Computed values

With r2SCAN+rVV10, we obtain for HoErWB6 (Pbam) a mass density of 10.04 g/cm^3, an energy above the lowest-energy combination of other phases of 5 meV per atom and a density of states at the Fermi energy of 0.09 per eV per atom.

Calculations on trigonal TlAl2N2 (P3m1) with DFT-r2SCAN yield an enthalpy of formation of -1.1 eV atom⁻¹.

Calculations on the (3 3 1) surface of purple gold (AuAl2) with DFT-PBEsol yield a workfunction of 4.5 eV.

With r2SCAN+rVV10, we obtain for CrB-type YCo a modulus of rigidity (G) of 32 GPa and a Young's modulus of 83 GPa.

Calculations on tetragonal CaCo7F16 (I422) with r2SCAN+U yield an enthalpy of formation of -2.6 eV atom⁻¹.

With DFT-r2SCAN, we obtain for cubic Sc8Pt24B (Pm-3m) a total magnetic moment per atom of 0.0 μB per atom.

With DFT-r2SCAN, we obtain for orthorhombic ThOs2B2 (Fddd) a total magnetic moment per atom of 0.0 μB per atom.

Calculations on rhombohedral TlAl3V4O16 (R-3) with r2SCAN+rVV10 yield a mass density of 4.03 g/cm^3, an energy above the lowest-energy combination of other phases of 114 meV per atom and a cohesive energy of 5.80 eV atom⁻¹.

Calculations on thortveitite-type indium pyrosilicate with r2SCAN+rVV10 yield a m*_DOS,e of 0.38 m₀, a valence-band DOS effective mass of 12.95 m₀, a smallest vertical gap to the next band up among states near the conduction band edge of 3.45 eV, an effective electron mass mn* in the direction of lowest mass of 0.37 m₀, an effective electron mass mn* in the direction of largest mass of 0.43 m₀ and a splitting between the spin-up and spin-down conduction band minima of 0.00 eV.

With DFT-HSE06, we obtain for orthorhombic GaCrO4 (Cmcm) an average volume per atom of 11 Å³ per atom.

With r2SCAN+rVV10, we obtain for Ge5Nb12SiTe24 (P-1) a theoretical energy gap of 0.1 eV.

With DFT-r2SCAN, we obtain for cubic Ni2ZnGe3 (1 1 1) (Pn-3m) (no spin) a γ_surf of 1.0 J m⁻².

With r2SCAN+rVV10, we obtain for monoclinic CrC16S7F48 (Cm) a mass density of 2.43 g/cm^3, an energy above the lowest-energy combination of other phases of 569 meV per atom and a cohesive energy of 3.85 eV atom⁻¹.

Calculations on the (20-21) surface of YPt2B (P6222) with DFT-r2SCAN yield a γ_surf of 1.8 J m⁻².

Calculations on Si9O17 (Immm) (ion: Cu, by: interstitial, directions: 1) with r2SCAN (on a learned potential's structures, which DFT didn't relax again where its forces were small, with any size correction from that potential's own relaxations) yield a copper interstitial migration energy along the most favorable pathway of 0.95 eV.

Calculations on rhombohedral LuRhO3 (R-3) with DFT-r2SCAN yield an enthalpy of formation of -2.3 eV atom⁻¹. When LuRhO3 (Pnma) is measured, the formation enthalpy is -1180 kJ/mol (at 298 K, by a solid-electrolyte electrochemical cell).

With r2SCAN+U, we obtain for orthorhombic Ca7Cu8NiO16 (Amm2) a B0 of 126 GPa.

With r2SCAN+rVV10, we obtain for monoclinic Ca3PdSnO6 (C2/c) an average volume per atom of 13 Å³ per atom.

With DFT-r2SCAN, we obtain for ThCu2As2 (P-3m1) an enthalpy of formation of -0.8 eV atom⁻¹.

Calculations on tetragonal WFeAl4 (P4/mmm) with DFT-r2SCAN yield an average volume per atom of 14 Å³ per atom.

With DFT-HSE06, we obtain for RbGaF3 (P4/nmm) a theoretical energy gap of 5.0 eV.

With DFT-HSE06, we obtain for AlThTaO6 (P212121) a total magnetic moment per atom of 0.0 μB per atom.

With HSEsol, we obtain for monoclinic Ba3PtZrSe2S4 (Cc) an enthalpy of formation of -1.9 eV atom⁻¹.

Calculations on trigonal YFe2Si3 (P-3m1) with DFT-PBEsol yield a mass density of 5.58 g/cm^3, an energy above the lowest-energy combination of other phases of 78 meV per atom and a density of states at the Fermi energy of 0.50 per eV per atom.